First-principles data

When Mg2CdO3 (Immm) is calculated with DFT (PBEsol), the mean clamped-ion dielectric constant is 4.245 and the polarization-averaged long-wavelength refractive index is 2.060.
When In2GaN2As (P3m1) is calculated with MS-PBEl (remark: doubtful: it includes the strain energy of another functional's geometry), the formation energy per atom is 0.13 eV atom⁻¹.
When IrIn2 (C2/m) ((001)-plane biaxial strain: +4.5%) is calculated with HSE06 hybrid DFT, the calculated bandgap is 0.00 eV.
When NbMoSi2 (P3m1) is calculated with DFT (PBEsol), the lowest zone-center optical phonon frequency (negative if imaginary) is 107.4 1/cm.
We ran DFT-LDA on ordered SrS0.25Se0.75 (P4/mmm) and found that its volume is 28.0 Å³ per atom.
We ran r2SCAN meta-GGA on W5Ti3 (P-4m2) and found that its 300 K lattice-scattering resistivity in the basal plane is 89.30 μΩ-cm, its ρ_ph(300 K) along c is 143.2 μΩ-cm, its EPC constant λ is 1.041 and its electron mean free path (EMFP) at 300 K is 1.605 nm.
We ran r2SCAN+rVV10 on TiCd2 (P4/nmm) (lattice fixed to that of TiAg2) and found that its density of electronic states g(E) within roughly 0.2 eV on either side of the Fermi level is 0.626 states/eV per atom.
We ran DFT (PBEsol) on CuIn4AlTe8 (P-42m) and found that its directionally averaged hole effective mass (harmonic mean) is 0.164 m₀, its arithmetic mean of the Voigt and Reuss shear moduli is 15.46 GPa, its isotropic Young's modulus in the Voigt–Reuss–Hill (VRH) scheme is 39.29 GPa, its C11 is 40.96 GPa and its C12 is 20.04 GPa.
We ran GW (G0W0 from r2SCAN) on Mg5CdS6 (C2/m) and found that its calculated lowest direct band-gap energy E_dir is 3.535 eV.
When ZrAuAl (P63/mmc) (+1.5% uniaxial deformation along [11-20]) is calculated with r2SCAN meta-GGA, the lowest zone-center optical phonon frequency (negative if imaginary) is -94.39 1/cm.
When ordered AlP0.75As0.25 (P-4m2) (+0.8% uniaxial deformation along [100]) is calculated with DFT (PBEsol), the lowest zone-center optical phonon frequency (negative if imaginary) is 92.31 1/cm, the Tr(κ_L)/3 at 300 K is 41.20 W m-1 K-1, the lattice thermal conductivity κ_⊥ (normal to c) at 300 K is 46.78 W m-1 K-1, the c-axis κ_lat at 300 K is 30.04 W m-1 K-1 and the direction-averaged lattice contribution to the thermal conductivity at 300 K with every element isotopically pure is 41.20 W m-1 K-1.
We ran PET-MAD-S 1.6+D3(BJ) (machine-learned potential) on Sr2PbO4 (Pbam) and found that its volume is 15.5 Å³ per atom. Experimentally, Sr2PbO4 (Pbam) has a volume of 15.47 Å³/atom (diffraction).
We ran MACE-MPA-0 (machine-learned potential) on Mo2WTiSi4 (Pmm2) (remark: doubtful: it relaxed to a cell whose proportions differ from the given one's by over 8%) and found that its lowest zone-center optical phonon frequency (negative if imaginary) is 65.57 1/cm.
When rutile tin dioxide (P42/mnm) (-0.8% uniaxial deformation along [110]) is calculated with AM05, the energy difference ΔE with respect to the unstrained lattice is 0.924 meV atom⁻¹ and the longitudinal stress in uniaxial tension (+) or compression (−) is -2.643 GPa.
When BeAg2TiSe4 (I-4) is calculated with r2SCAN+rVV10, the calculated lowest direct band-gap energy E_dir is 1.599 eV.
When SrCdSi (P63/mmc) is calculated with r2SCAN meta-GGA, the lowest zone-center optical phonon frequency (negative if imaginary) is 73.25 1/cm.
When MgCd2S2Te (P3m1) is calculated with TASK, the electron effective mass m* is 0.25 m₀.
When Sr2RuAlO6 (Fm-3m) ((001)-plane biaxial strain: +1%) is calculated with DFT-LDA (remark: not the ground state), the density of electronic states g(E) within roughly 0.2 eV on either side of the Fermi level is 0.493 states/eV per atom, the spin polarization near the Fermi level is -2.12 % and the largest atomic spin magnetic moment is 1.056 Bohr magnetons.
When Al3GaTiO8 (Cm) is calculated with DFT-LDA (remark: doubtful), the directionally averaged hole effective mass (harmonic mean) is 3.599 m₀.
When Zr5Ta (P-62m) is calculated with HISS (remark: doubtful: the cell is unstable against strain in DFT), the arithmetic mean of the Voigt and Reuss shear moduli is 43.81 GPa, the isotropic Young's modulus in the Voigt–Reuss–Hill (VRH) scheme is 116.7 GPa, the C11 is 165.1 GPa, the C12 is 105.8 GPa, the C13 is 69.10 GPa and the C33 is 227.3 GPa.
When SrZnAs (C2/m) is calculated with r2SCAN meta-GGA, the electron effective mass m* is 0.43 m₀.
When Be4TeO3 (Amm2) is calculated with mBJ, the electron effective mass m* is 0.31 m₀.
We ran r2SCAN meta-GGA on MgGeF6 (Fm-3m) and found that its lowest zone-center optical phonon frequency (negative if imaginary) is -59.88 1/cm, its mean clamped-ion dielectric constant is 1.877, its polarization-averaged long-wavelength refractive index is 1.370 and its extraordinary minus ordinary refractive index is 0.000.
We ran HSE06+D3 on CaMgAsCl (R-3m) (pressurized to 3 GPa) and found that its calculated lowest direct band-gap energy E_dir is 3.400 eV.
We ran DFT-LDA on ScNbMoGa (P4mm) (+1% biaxial strain in the (110) plane) and found that its volume is 16.7 Å³ per atom.
We ran r2SCAN meta-GGA on α-germanium telluride (R3m) (under uniaxial strain of +3% in the [11-20] direction, other dimensions fixed) and found that its mean nearest-neighbour distance is 2.814 Å, its minimum distance from Ge to its nearest neighbors is 2.814 Å and its first-shell Ge bond distance (max.) is 3.351 Å.
We ran PET-OMat-S (machine-learned potential) on LaPtSb (F-43m) and found that its K_0 is 86 GPa.
When GdSnN (P4/nmm) (pressurized to 2 GPa) is calculated with HSEsol, the density of electronic states g(E) within roughly 0.2 eV on either side of the Fermi level is 0.363 states/eV per atom, the spin polarization near the Fermi level is 31.43 % and the largest atomic spin magnetic moment is 6.912 Bohr magnetons.
We ran EV93 on K4H2O2BrCl (Pm) (remark: doubtful) and found that its directionally averaged hole effective mass (harmonic mean) is 5.011 m₀.
We ran DFT-LDA on Ba2SeH2 (I4/mmm) (remark: doubtful) and found that its directionally averaged hole effective mass (harmonic mean) is 0.529 m₀.
When DyCu3Ga2 (P6/mmm) is calculated with DFT (PBEsol), the magnetic moment is 0.80 μB per atom.
When Bi2OSe2 (Cmc21) is calculated with r2SCAN meta-GGA, the mean clamped-ion dielectric constant is 11.86 and the polarization-averaged long-wavelength refractive index is 3.444.